r2SCAN predicts that AlAs (P4_2/mnm) has a mean atomic volume of 24 Å3/atom. When AlAs (F-43m) is measured, the volume is 22.67 Å³/atom (diffraction).
OFR2 predicts that Cu4Pd (I4/m) has a mean atomic volume of 12 Å3/atom. Experimentally, Cu4Pd (P42/m) has a volume of 12.44 Å³/atom (diffraction).
PET-OMAD-S (machine-learned potential) predicts that Al4As5Ga (I-4m2) has a mean atomic volume of 23 Å3/atom.
PET-OMat-S (machine-learned potential) gives CoSn2 (I4/mcm) (-1.2% uniaxial strain along [100]) a mean atomic volume of 18 Å3/atom. Experimentally, unstrained CoSn2 (I4/mcm) has a volume of 18.42 Å³/atom (diffraction).
DD-r²SCANH gives Sr4Se2BrCl3 (Cm) (on the lattice of Sr4Te2BrCl3) a calculated minimum vertical band gap of 5.401 eV.
r2SCAN gives VCr3 (Fm-3m) a compression modulus of 264 GPa.
RPA@r²SCAN predicts that LaMg2O6Ta (R-3) has a heat of formation of -3.1 eV atom⁻¹.
rVV10 predicts that 1T-PtS2 (P-3m1) (+1.5% biaxial strain in the (10-10) plane) has a mean atomic volume of 20 Å3/atom. Experimentally, unstrained PtS2 (P-3m1) has a volume of 18.26 Å³/atom (diffraction).
SG4 predicts that C2CsCu (P4/mmm) (on the lattice of RbCuC2) has an average high-frequency dielectric constant of 4.061 and a direction-averaged n(0) of 2.015.
PBEsol predicts that MoSiTa (Fmmm) has a compression modulus of 240 GPa.
r2SCAN predicts that BaMnN3 (Cmcm) has a mean atomic volume of 15 Å3/atom.
EAM (force field) predicts that Ta8Al (I4/mmm) (+0.5% biaxial strain in the (001) plane) has a softest optical mode frequency at q = 0 (negative if unstable) of 66.93 1/cm.